Calculated properties

Q: What does DFT-PBEsol give for rock-salt cadmium(II) sulfide (Fm-3m)?
A: The volume is 19.8 Å³/atom.
In the lab, CdS (F-43m) shows a volume of 24.81 Å³/atom (diffraction).

Q: What does DFT-r2SCAN give for GeSi5C6 (P3m1)?
A: The volume is 10.6 Å³/atom.

Q: What does MACE-MPA-0 (machine-learned potential) give for BaCuZrO4 (barium copper zirconium oxide) (I4mm) (at 2 gigapascals)?
A: The volume is 13.8 Å³/atom.

Task: estimate the PET-OMat-S+D3(BJ) (machine-learned potential) result for AgCu5Cl6 (silver copper chloride) (P3m1) (+0.75% uniaxial deformation along [11-20]).
Answer: volume 19.7 Å³/atom

Q: What does EAM (force field) give for intermetallic NiAl7 (Cmmm)?
A: The volume is 16.0 Å³/atom.

Task: estimate the PBE+D3(BJ) result for Ga8P5As3 (Pm).
Answer: volume 21.6 Å³/atom

Task: estimate the DFT-PBEsol result for zinc-blende cadmium(II) selenide (F-43m).
Answer: volume 28.2 Å³/atom
When CdSe (P63mc) is measured, the volume is 28.05 Å³/atom (diffraction).

Task: estimate the PET-OMat-S (machine-learned potential) result for O5SbTa (I4mm).
Answer: volume 18.9 Å³/atom

Q: What does DFT (LDA) give for BiSbTe3 (C2/m)?
A: The volume is 31.4 Å³/atom.

Task: estimate the GFN1-xTB (tight binding) result for Ga5AlAs6 (C222) (-1% biaxial strain in the (001) plane).
Answer: volume 23.4 Å³/atom

Task: estimate the PBE+U result for MnO7Si2Sr (Cmcm).
Answer: volume 12.7 Å³/atom

Q: What does PET-OMat-S (machine-learned potential) give for CsPt2Se3 (cesium platinum selenide) (R-3m)?
A: The volume is 29.9 Å³/atom.

Q: What does r²SCAN+D4 give for AgMg2GaSe4 (silver magnesium gallium selenide) (Pmn21) (ε_biax = +3.6% in the (010) plane)?
A: The volume is 26.1 Å³/atom.

Task: estimate the DFT-PBEsol result for GeNi2SiTi2 (P21/m) (ε_biax = +1% in the (010) plane).
Answer: volume 13.3 Å³/atom

Task: estimate the SevenNet-l3i5 (machine-learned potential) result for In2NSb (P3m1).
Answer: volume 23.5 Å³/atom

Task: estimate the PET-OMat-S (machine-learned potential) result for lacunar spinel GeS8V4.
Answer: volume 17.5 Å³/atom